InAlSb<sub>2</sub> in P3m1, ordered P3m1 structure with 33% unlike-atom pairs
functional: PBE+D3(BJ)
calculated band-gap energy: 0.45 eV

SrHF in F-43m
functional: GGA-PBE
V/N: 16.9 Å³ per atom

Rb<sub>2</sub>CaH<sub>4</sub> in I4/mmm, -3% (110) biaxial strain
functional: PET-MAD-S 1.6 (machine-learned potential)
wavenumber of the lowest-lying optical phonon at the Brillouin zone centre (negative if imaginary): 59.97 cm^-1

zirconium nitride (ZrN) in P6<sub>3</sub>/mmc, uniaxially strained by +1% along [0001], zero transverse strain
functional: DFT-LDA
density of electronic states g(E) within roughly 0.2 eV on either side of the Fermi level: 0.275 states/eV per atom

ScGa<sub>2</sub>AlN<sub>4</sub> in Pm
functional: GGA-PBE
average Sc-site bond length (4 nearest neighbors): 2.076 angstrom

Ir2RuPtSi8 in Pmm2, #25
functional: GGA-PBE
ρ: 7.992 g/cm^3
average nearest-neighbor distance: 2.454 angstrom
lattice parameter a: 3.994 angstrom
cell parameter along the b axis: 5.787 angstrom
cell length c: 8.139 angstrom
average Ir-site bond length (8 nearest neighbors): 2.478 angstrom

MoAsBr in P-6m2
functional: PBE+D3(BJ)
formation energy: -0.04 eV per atom

Sr<sub>2</sub>RuNbO<sub>6</sub> in I4/m, -0.5% (001) biaxial strain
functional: GGA-PBE
strain along the (001) plane normal: 0.354 %

BCT-zinc oxide, +3% (001) biaxial strain
functional: r²SCAN
V/N: 12.7 Å³ per atom
experimental value: unstrained ZnO (P63mc): volume 11.90 Å³/atom (298 K, diffraction)

SnBiSbSe<sub>4</sub> in R3m
functional: r2SCAN+rVV10
V/N: 26.7 Å³ per atom

WMo<sub>3</sub>S<sub>6</sub>Se<sub>2</sub> in Cm
functional: PBE+D3(BJ)
remark: doubtful
electron effective mass m*: 0.54 m₀

Ge<sub>2</sub>NbZrO<sub>6</sub> in P4/mmm
functional: SevenNet-0 (machine-learned potential)
formation energy: -1.91 eV per atom